DFT results

* monoclinic BiSbSeTe2 [P2/m, monoclinic], sheet, N = 2 layers: HSE06 calculated smallest direct gap 0.753 eV
* Si, (111) face, 9.5 Å layer with hydrogen surface passivation: HSEsol calculated smallest direct gap 2.485 eV; vs expt.: bulk Si (diamond, Fd-3m): smallest direct gap = 3.4 eV (approximate)
* orthorhombic SnSi3 [Fmm2, orthorhombic], (010) face, 19.3 Å layer with hydrogen surface passivation: HSE06@PBE calculated smallest direct gap 1.065 eV
* SnSiO4 [P-421m], (100) surface, 4.5 Å film: HSE06+D3(BJ)-ATM calculated smallest direct gap 4.347 eV
* orthorhombic BiSeI [Pnma, orthorhombic], (010) face, d_slab = 8.4 Å: LDA calculated smallest direct gap 1.871 eV; vs expt.: BiSeI (Pnma): smallest direct gap = 1.39 eV (film, room-temperature photoluminescence peak)
* cubic BaF2, (111) face, d_slab = 14.4 Å: HSE06@PBE calculated smallest direct gap 8.082 eV; vs expt.: bulk BaF2 (Fm-3m): smallest direct gap = 11.0 eV (far-UV reflectance)
* monoclinic As4P3I3 [Cm, monoclinic], sheet, N = 2 layers: HSEsol (remark: doubtful: the step to a band edge, which was taken from another method's bands, may not hold here) calculated smallest direct gap 0.191 eV
* monoclinic ScAl5N6 [C2/m, monoclinic], (010) face, d_slab = 8.8 Å: PBEsol calculated smallest direct gap 0.714 eV
* monoclinic WMo2S6 [Cm, monoclinic], sheet, 1L: HSE06@PBE calculated smallest direct gap 2.405 eV
* In4GaAs4Sb [R3m], (11-20) surface, 8.6 Å film: PBEsol calculated smallest direct gap 0.828 eV
* monoclinic Pb5S4Te [C2/m, monoclinic], (110) face, d_slab = 8.2 Å: PBE calculated smallest direct gap 1.151 eV
* monoclinic HfTiO4 [P21, monoclinic]: PW91 calculated smallest direct gap 2.571 eV
* zinc-blende SiGe [F-43m], (110) surface, 15.7 Å film, hydrogen-capped: LDA calculated smallest direct gap 0.878 eV
* rhombohedral MgCdTe2 [R3m, rhombohedral], (11-20) face, d_slab = 11.4 Å: SCAN calculated smallest direct gap 2.112 eV
* zinc-blende SiC, (110) face, 15.5 Å layer with hydrogen surface passivation: HSE06 calculated smallest direct gap 2.633 eV; vs expt.: bulk SiC (cubic, F-43m): smallest direct gap = 6.0 eV (300 K)
* trigonal InGaAsSb [P3m1, trigonal], (11-20) face, d_slab = 6.6 Å: PBE calculated smallest direct gap 0.886 eV
* BiBr3 [C2/m], sheet, 2 layers: HSE06@PBE calculated smallest direct gap 3.654 eV
* trigonal SnGe2SeTe2 [P3m1, trigonal]: GLLB-SC calculated smallest direct gap 0.593 eV
* trigonal Na2PdC2 [P-3m1, trigonal], (11-20) face, d_slab = 6.7 Å: GLLB-SC calculated smallest direct gap 2.270 eV; vs expt.: bulk Na2PdC2 (P-3m1): smallest direct gap = 2.09 eV (powder, diffuse reflectance)
* tetragonal MgHg2Te3 [I-4m2, tetragonal], (100) face, d_slab = 4.6 Å: r2SCAN calculated smallest direct gap 1.746 eV
* monoclinic In3PAs2 [C2, monoclinic], (100) face, d_slab = 18.9 Å: SCAN calculated smallest direct gap 0.883 eV; vs expt.: bulk In3PAs2 (alloy, F-43m): band gap = 0.7 eV (0 K, transmission edge and photoluminescence)
* monoclinic BiSb3Se4Te2 [Pm, monoclinic], sheet, N = 2 layers: HSE06@PBE calculated smallest direct gap 0.861 eV
* cubic K2NaAlF6 [Fm-3m, cubic], (110) face, d_slab = 8.6 Å: HSE06@PBE calculated smallest direct gap 7.419 eV
* AlSb, (11-20) film, approximately 11 Å thick, with P on the outermost Sb sites: HSE06 calculated smallest direct gap 2.013 eV